Calculated properties

compound & symmetry & system & experiment & theory & remark & result \\
\hline
CdWN$_2$ & P6$_3$mc & fixed ZnWN$_2$ cell & - & HSE06 hybrid DFT & - & minimum optical phonon frequency ω$_{min}$ at the Γ point (imaginary modes negative) -56.08 cm-1 \\
W$_2$Ru$_5$Ag & Amm2 & - & - & SOGGA & - & density of electronic states g(E) within roughly 0.2 eV on either side of the Fermi level 0.808 states/eV per atom \\
SnSi$_7$ & R3 & (0001)-plane biaxial strain: +4.5% & - & r2SCAN meta-GGA & - & relative change in the (0001) interplanar spacing -2.742 % \\
Ir$_2$TiAl$_4$ & R$\bar{3}$m & - & - & r2SCAN meta-GGA & - & volumetric mass density 8.356 g/cc; mean nearest-neighbour distance 2.531 Å; cell length a 4.270 Å; c lattice constant 20.39 Å; mean bond length between the Ti site and its 14 nearest neighbours 2.816 Å \\
TaRu$_2$In & P4/mmm & - & - & r2SCAN+SOC & - & V/N 16.1 Å³/atom \\
N2SeS2O2 & C2/c & at 1 GPa & - & r2SCAN+D3(BJ) & - & first-shell Se bond distance (max.) 1.812 Å; relative change in volume ΔV/V$_0$ -6.301 % \\
wurtzite magnesium telluride & - & - & band gap = 3.49 eV (β, wurtzite, direct) & AM05 & - & calculated VBM–CBM gap 2.45 eV \\
GeSi$_3$ & Pmmn & - & Si0.75Ge0.25 (diamond-type random alloy, Fd-3m): highest zone-centre phonon = 502 cm⁻¹ (film, 300 K, Raman scattering) & r2SCAN meta-GGA & without LO-TO splitting & highest optical phonon frequency at Γ 506 cm-1 \\
β-hafnium molybdate & - & (001) biaxial strain, ε$_∥$ = +2%, ε$_⊥$ = 0 & - & HSE06 hybrid DFT & - & calculated minimum direct band gap 4.397 eV \\
HgMg$_3$Te$_4$ & Amm2 & - & - & r2SCAN+D4 & - & V/N 33.8 Å³/atom \\
LaCdSi & I4$_1$md & - & - & DFT (PBEsol) & - & minimum optical phonon frequency ω$_{min}$ at the Γ point (imaginary modes negative) 63.47 cm-1 \\
RuO2 & P42/mnm & +1% uniaxial strain along [100] & - & PBEsol+DMFT & - & long-time d-shell moment in the paramagnet (maximum over sites) 0.678 μ_B; largest instantaneous d-electron local moment 1.668 μ_B; quasiparticle mass renormalization 1.711 \\